{"formula": "orthorhombic Th2ONTe2", "sg": "Immm, #71", "xc": "optB86b-vdW", "mean atomic volume [Å^3/atom]": 23.2}
{"formula": "KGe2Cl5", "sg": "I4/mcm", "xc": "r²SCAN+rVV10", "mean atomic volume [Å^3/atom]": 25.4}
{"formula": "hexagonal ErPdTl", "sg": "P-62m, #189", "xc": "PBE", "remark": "4f moments left out", "magnetization M [μB per atom]": 0.00}
{"formula": "cubic YRh5", "sg": "F-43m, #216", "xc": "PBE", "shear modulus [GPa]": 13, "tensile modulus [GPa]": 39}
{"formula": "hexagonal Hf3Ti2Ga4", "sg": "P6_3/mcm, #193", "xc": "r2SCAN", "magnetization M [μB per atom]": 0.30}
{"formula": "Cu2TiO3", "sg": "C2/m", "xc": "HSE06", "E_f [eV/atom]": -1.80}
{"formula": "rhombohedral Pd2PtAu", "sg": "R-3m, #166", "xc": "r2SCAN", "shear modulus [GPa]": 50, "tensile modulus [GPa]": 138}
{"formula": "cubic Li2ThPb", "sg": "Fm-3m, #225", "xc": "r2SCAN", "E_f [eV/atom]": -0.14}
{"formula": "orthorhombic MnCuZn", "sg": "Imma, #74", "xc": "PBE", "E_f [eV/atom]": 0.04}
{"formula": "double perovskite Ba2MnWO6", "sg": "Fm-3m", "xc": "r2SCAN", "magnetization μ_0M (r2SCAN) [T]": 0.00}
{"formula": "tetragonal Li2MnOSe", "sg": "I4/mmm, #139", "case": "element: Mn", "xc": "r²SCAN+U+V", "average U value from linear response theory with r²SCAN [eV]": 5.16, "metal–ligand ⟨V⟩ (LR, r2SCAN) [eV]": 0.28}
{"formula": "Co2Sc3F15", "sg": "P2/m", "xc": "r²SCAN+U", "computed band gap Eg [eV]": 2.34}
{"formula": "orthorhombic Cs4PbO4", "sg": "Cmcm, #63", "xc": "r2SCAN", "density [g cm⁻³]": 5.45, "energy above the convex hull of competing phases [meV per atom]": 92, "atomization energy per atom [eV/atom]": 3.15}
{"formula": "tetragonal CrMoO4", "sg": "I4_1md, #109", "xc": "r²SCAN+U", "current spin polarization along the optimal direction [%]": 0.0, "largest altermagnetic band splitting [eV]": 0.00, "avg. altermagnetic splitting ΔE_avg [eV]": 0.000, "energy of the lowest non-altermagnetic order relative to the lowest altermagnetic order [meV per magnetic atom]": -37.6}
{"formula": "orthorhombic HoWC2", "sg": "Pnma, #62", "xc": "PBE", "B0 [GPa]": 212}
{"formula": "CsTl4BrCl4", "sg": "P-3m1", "xc": "HSE06", "computed smallest direct gap [eV]": 3.46}
{"formula": "RbLiS", "sg": "P4/nmm", "xc": "r2SCAN", "mean atomic volume [Å^3/atom]": 23.7, "lab value": "volume 23.67 Å³/atom (diffraction)"}
{"formula": "La4Ni3O12", "sg": "R-3", "case": "no spin", "xc": "r²SCAN+U", "density [g cm⁻³]": 7.12}
{"formula": "hexagonal KBaYF6", "sg": "P-6, #174", "xc": "HSE06", "magnetization M [μB per atom]": 0.00}
{"formula": "tetragonal Cs2UO4", "sg": "I4/mmm, #139", "case": "gap: HSE06, wavelength: 589, thickness: 500", "xc": "PBE with spin-orbit coupling, by independent particles and with the shift to HSE06's gap, at 589 nm", "refractive index n at 589 nm with SOC (below the direct band gap)": 1.99, "Δn at 589 nm (with SOC, for hν < direct Eg)": 0.008}
{"formula": "monoclinic Ra11VO13", "sg": "Pm, #6", "xc": "r²SCAN+U", "computed band gap Eg [eV]": 1.06}
{"formula": "triclinic AgB3S5", "sg": "P1, #1", "xc": "r²SCANh", "magnetization M [μB per atom]": 0.00}
{"formula": "tetragonal Sc2MgSi2", "sg": "P4/mbm, #127", "xc": "PBE", "magnetization M [μB per atom]": 0.00}
{"formula": "CaGeSe2", "sg": "Pm", "xc": "r²SCAN+rVV10", "E_f [eV/atom]": -1.25}
{"formula": "orthorhombic Hf3GeN", "sg": "Cmcm, #63", "xc": "PBEsol", "density [g cm⁻³]": 13.06, "DOS at EF [per eV per atom]": 0.40}
{"formula": "orthorhombic PbV2O6", "sg": "Pnma, #62", "xc": "HSE06", "computed smallest direct gap [eV]": 3.46, "lab value": "band gap 2.6 eV"}
{"formula": "Ag(BF4)F", "sg": "I-4", "xc": "r2SCAN", "mean atomic volume [Å^3/atom]": 12.4, "lab value": "Ag(BF4)F (P4/n): volume 12.86 Å³/atom (diffraction)"}
{"formula": "tetragonal InPaF8", "sg": "P-4, #81", "xc": "HSE06", "computed band gap Eg [eV]": 6.28}
{"formula": "triclinic FeTiO3", "sg": "P1, #1", "xc": "r²SCAN+U", "density [g cm⁻³]": 4.76, "energy above the convex hull of competing phases [meV per atom]": 61, "lab value": "FeTiO3 (ilmenite, R-3): density 4.8 g/cm³ (average for mineral)"}
{"formula": "monoclinic Rb(HF)F·H2O", "sg": "P2_1, #4", "xc": "r²SCAN+rVV10", "E_f [eV/atom]": -1.83}
{"formula": "cubic double perovskite Sr2MnMoO6", "sg": "Fm-3m, #225", "xc": "HSE06", "mean atomic volume [Å^3/atom]": 12.8, "lab value": "Sr2MnMoO6 (P21/c): volume 12.81 Å³/atom (diffraction)"}
{"formula": "orthorhombic Mg2PtO4", "sg": "Imma, #74", "xc": "HSE06", "computed band gap Eg [eV]": 2.90}